First-principles data

crystal  space group  system  experiment  theory  remark  result
titanium aluminum nitride (TiAlN2)  P3m1  -  -  PBEsol  -  density 3.812 g/cm³; mean distance to the nearest neighbour 1.922 Å; lattice constant a 3.166 Å; lattice constant c 10.32 Å; mean distance from the Ti site to its 4 nearest neighbours 1.969 Å
yttrium scandium aluminum nitride (YSc3Al2N6)  C2  (001) in-plane biaxial strain of +1%  -  PBEsol  -  calculated band gap 0.46 eV
AgCuSn intermetallic  I4/mmm  under uniaxial strain of +1.2% in the [110] direction  -  LDA  -  density of states within about 0.2 eV of the Fermi level 0.320 states/eV per atom
Li2BiPO6  R3  -  -  PBEsol  -  volume 10.2 Å³/atom
sodium lanthanum hafnium oxide (NaLaHf2O6)  I-42m  -  -  WC  -  hole mass (harmonic mean over directions) 1.143 m_e
LaAsTe3  P21/m  -  -  PBE  -  volume 31.2 Å³/atom
trigonal Se  P3221  -  shear modulus 6.46 GPa (gray), Young's modulus 24 GPa, C11 19.8 GPa (single crystal), C12 7.3 GPa (trigonal, single crystal, 298 K), C13 20.2 GPa (at room temperature, on a single crystal)  r2SCAN+D3(BJ)  -  shear modulus (Hill average) 10.92 GPa; Young's modulus (Hill average) 27.56 GPa; elastic constant C11 20.71 GPa; elastic constant C12 7.56 GPa; elastic constant C13 19.76 GPa
BaCaHfZrO6  Pmmm  fixed BaPbHfZrO6 cell  -  r²SCAN  doubtful  hole mass (harmonic mean over directions) 1.261 m_e
Ir3RhAl4  Im-3m  -  -  PET-OMat-S (machine-learned potential)  -  shear modulus (Hill average) 100.3 GPa; Young's modulus (Hill average) 261.0 GPa; elastic constant C11 318.9 GPa; elastic constant C12 168.3 GPa; elastic constant C44 121.6 GPa; Poisson's ratio (Hill average) 0.301
beta-InSe  -  (0001) in-plane biaxial strain of -1.5%  -  PBE+D3(BJ)  -  volume 28.9 Å³/atom
In2NP  R3m  (0001) in-plane biaxial strain of +1%  -  PET-OMAD-S (machine-learned potential)  -  energy relative to the unstrained cell 1.926 meV/atom; mean in-plane stress, positive in tension 1.503 GPa
GaAlBi2 intermetallic  P3m1  (0001) in-plane biaxial strain of +1%  -  PBEsol+D3(BJ)  doubtful  density of states within about 0.2 eV of the Fermi level 0.040 states/eV per atom